First-principles data

CdHg3Zn4Se8 (P3m1)
functional: r2SCANh
computed minimum direct energy gap: 0.734 eV

BaSrZr2O6 (R3m)
functional: BLYP
computed minimum direct energy gap: 3.458 eV

CuInSi2O6 (R3), +1% biaxial strain in the (0001) plane, other dimensions held
functional: M06-SX
computed minimum direct energy gap: 3.079 eV

CuN3 (I4_1/amd, #141), under 8 GPa pressure
functional: DFT (LDA)
computed minimum direct energy gap: 0.868 eV
lab value: CuN3 (I41/a) at ambient pressure: band gap 4.17 eV

β-MoSi2, +1.6% biaxial strain in (10-10), no Poisson relaxation
functional: BEEF-vdW
remark: doubtful: the gap is so narrow that the bands may be crossed or inverted
computed minimum direct energy gap: 0.524 eV

molybdite (MoO3), ε_biax = +0.8% in the (010) plane
functional: rev-vdW-DF2
computed minimum direct energy gap: 2.760 eV
lab value: MoO3 (orthorhombic alpha-MoO3, Pnma): smallest direct gap 3.2 eV (nanostructure, diffuse reflectance spectroscopy)

PbSnTe2 (P4/mmm, #123)
functional: N12-SX
computed minimum direct energy gap: 0.387 eV

Mg3WN4 (C2/m), +1% biaxial strain in the (001) plane
functional: RS-DDH
computed minimum direct energy gap: 4.161 eV

Cs2Na2HfS4 (C222, #21)
functional: evGW@r2SCAN
computed minimum direct energy gap: 5.658 eV

Na5BiO5 (C2/m, #12)
functional: AM05
computed minimum direct energy gap: 1.107 eV

InAl3SbAs3 (P3m1, #156)
functional: TASK
computed minimum direct energy gap: 1.633 eV

Ta2SnO6 (C2/m, #12), -2.4% biaxial strain in (001), no Poisson relaxation
functional: hybrid DFT (HSE06)
computed minimum direct energy gap: 3.381 eV

HgCl2 (R-3m, #166)
functional: optB88-vdW
computed minimum direct energy gap: 2.293 eV
lab value: HgCl2 (Pnma): band gap 4.4 eV

SrTaNO2 (Ima2), -4.5% biaxial strain in the (001) plane, other dimensions held
functional: evGW0@r2SCAN
computed minimum direct energy gap: 2.108 eV
lab value: unstrained SrTaNO2 (I4/mcm): band gap 2.1 eV

CdZn6Se7 (R3m, #160)
functional: hybrid DFT (HSE06)
computed minimum direct energy gap: 1.922 eV
direction-averaged hole mass mh (harmonic mean): 0.455 m_e
Hill-averaged shear modulus GH: 26.49 GPa
E_VRH: 69.25 GPa
elastic constant C11: 100.5 GPa
elastic constant C12: 41.17 GPa

GaAl2Sb3 (P3m1, #156)
functional: HSE12
computed minimum direct energy gap: 1.517 eV

Cs3Nb2S11 (C2/c, #15)
functional: DSH
computed minimum direct energy gap: 3.270 eV

Li3PO4 (I-42m, #121)
functional: WC
computed minimum direct energy gap: 6.540 eV
lab value: Li3PO4 (Pnma): optical gap 8.37 eV (single crystal, 78 K, optical absorption edge at K = 100 cm-1)

SnPt4S7Se3 (P3m1, #156)
functional: HSE06+D3(BJ)
computed minimum direct energy gap: 1.416 eV

GeF2 (P4/nmm)
functional: HISS
computed minimum direct energy gap: 5.545 eV

Na4SeO5 (I4, #79), at the lattice parameters of Na4TeO5
functional: DSH
computed minimum direct energy gap: 6.084 eV

In3Al3P2Sb3As (P1, #1)
functional: hybrid DFT (HSE06)
computed minimum direct energy gap: 1.100 eV

BeZnHg3Te5 (Pm, #6), -3% biaxial strain in (001), no Poisson relaxation
functional: hybrid DFT (HSE06)
computed minimum direct energy gap: 0.892 eV
strain energy Es: 18.70 meV/atom
mean in-plane normal stress in the tension-positive convention: -3.417 GPa

C10H15N3S8 (P1, #1)
functional: HSE06+D3
computed minimum direct energy gap: 2.608 eV

CsKInBi (R3m, #160), under 1.5 GPa pressure
functional: DFT (LDA)
computed minimum direct energy gap: 0.759 eV

NaSrSb (P6_3/mmc, #194)
functional: rSCAN
computed minimum direct energy gap: 0.211 eV

Ba2GaNbO6 (Fm-3m, #225)
functional: LAK
computed minimum direct energy gap: 4.034 eV

GeGaPSe (P3m1, #156)
functional: HSE06+D3(BJ)
computed minimum direct energy gap: 1.380 eV
direction-averaged hole mass mh (harmonic mean): 0.228 m_e

C5H5FIN (P21/m), at 3 GPa
functional: DD-RSH-CAM
computed minimum direct energy gap: 4.067 eV

Te (P4_1, #76)
functional: PBEsol+D3
computed minimum direct energy gap: 0.414 eV
lab value: Te (P3121): band gap 0.33 eV

WS2 (P-6m2, #187), under 2 GPa pressure
functional: DFT (LDA)
computed minimum direct energy gap: 1.885 eV
lab value: WS2 (P63/mmc): smallest direct gap 1.97 eV (roughly, as the A exciton's energy, at an unstated temperature, by spectroscopic ellipsometry, on exfoliated multilayer flakes)

SbGa3Se4Te2 (Cm, #8)
functional: MS1
computed minimum direct energy gap: 1.331 eV